Computed values

With r2SCAN+D3(BJ), we obtain for C20H16Br2 (P-1) (at 3 GPa) a volume of 8.8 Å³/atom. Measurements on C20H16Br2 (P-1) at ambient pressure find a volume of 10.60 Å³/atom (133 K, diffraction).
Calculations on BaMgZn<sub>2</sub> (R3m, no. 160) (under uniaxial strain of -2% in the [0001] direction) with HSE06 yield a volume of 28.0 Å³/atom.
With PBEsol, we obtain for Ir2NiCuAl6 (Amm2) (at 2.5 GPa) a volume of 13.3 Å³/atom.
Calculations on Sr2MgSn3 (Cm) with HSE06 yield a volume of 30.6 Å³/atom.
With HSE06+D3, we obtain for carbon ditelluride (Pbcn, no. 60) a volume of 38.6 Å³/atom.
Calculations on Cu3Rh2PtNi2 (Cm) with PET-OMat-S (machine-learned potential) yield a volume of 12.8 Å³/atom.
With PET-OMat-S (machine-learned potential), we obtain for stannite CZGeSe (I-42m, no. 121) a volume of 22.5 Å³/atom. When it is measured, the volume is 21.73 Å³/atom (diffraction).
With r2SCAN+D3(BJ)-ATM, we obtain for C<sub>10</sub>H<sub>8</sub>Cl<sub>2</sub>AgI<sub>2</sub>N<sub>2</sub> (P-1, no. 2) ((001)-plane biaxial strain: -3.6%) a volume of 13.1 Å³/atom.